[r²SCAN] Ga₂In₃P₂As₃ (space group No. 44), Sn_Ga (next to 4 As), on 1 of 6 sublattice sites: unit cell dimension a = 4.171 Å, lattice parameter b = 4.169 Å, lattice parameter c = 29.52 Å, mean distance between the dopant and its 4 nearest neighbours = 2.667 Å, relative change in volume per atom = 2.542 %
[r²SCAN] Zr₆HfSc (space group No. 187), W_Zr (site 1 of 2), on 1 of 18 sublattice sites: unit cell dimension a = 6.439 Å, lattice parameter c = 5.091 Å, mean distance between the dopant and its 12 nearest neighbours = 3.124 Å, relative change in volume per atom = -2.062 %
[r²SCAN] MgSiO₃ ilmenite: unit cell dimension a = 4.731 Å, lattice parameter c = 13.56 Å [measured: a = 4.729, c = 13.561 Å (single crystal, single-crystal X-ray diffraction)]
[r²SCAN] Pd₄SiP (space group No. 70), Pb_Si, on 1 of 4 sublattice sites: unit cell dimension a = 8.313 Å, lattice parameter b = 8.318 Å, lattice parameter c = 11.17 Å, mean distance between the dopant and its 8 nearest neighbours = 2.767 Å, relative change in volume per atom = 4.710 %